Zr3SeTe5 (P3m1), +1.6% biaxial strain in the (0001) plane | rVV10 (remark: without LO-TO splitting) | ω_max(Γ) 209 cm-1
KLiSe (P4/nmm) | rSCAN | volume 24 Å³ per atom; vs experiment: volume = 24.62 Å³/atom (diffraction)
WPtCu (P4/nmm) | MACE-MPA-0 (machine-learned potential) | heat of formation -0.2 eV per atom
Ga3AlNAs3 (Pmm2) | PET-MAD-S 1.6 (machine-learned potential) (remark: without LO-TO splitting) | ω_max(Γ) 476 cm-1
Ni4AgAl5 (P4/mmm) | PBEsol | elastic stiffness constant C33 180.1 GPa | elastic stiffness constant C44 95.73 GPa | ν (Hill average) 0.312 | polycrystalline P-wave velocity 6.187 km/s | vt (polycrystal) 3.236 km/s | ΘD (elastic) 463.7 K
MnF3 (Pm-3m) | WC | net magnetization 1.0 Bohr magnetons per atom
ordered Mo0.5W0.5Pt4 (P4/m) | HSE06 | compression modulus 300 GPa
Cd7S2Te5 (R3m) | PBEsol | arithmetic mean of the Voigt and Reuss shear moduli 14.56 GPa | Hill-averaged Young's modulus 39.39 GPa | elastic stiffness constant C11 67.64 GPa | elastic stiffness constant C12 33.79 GPa | elastic stiffness constant C13 31.19 GPa | elastic stiffness constant C33 74.75 GPa
ordered SbIn0.5Ga0.5S3 (R3) | revTPSS | volume 24 Å³ per atom
Pd8Te (I4/mmm) | rev-vdW-DF2 | density of states within about 0.2 eV of the Fermi energy 1.060 states/eV per atom
AlNiCu2 (Pmm2) | LDA | volume 11 Å³ per atom
Na3YP2O8 (C2/m) | HSE06+BSE | binding energy of the lowest zero-momentum exciton 0.919 eV | refractive index at λ = 589 nm from the Bethe–Salpeter equation 1.687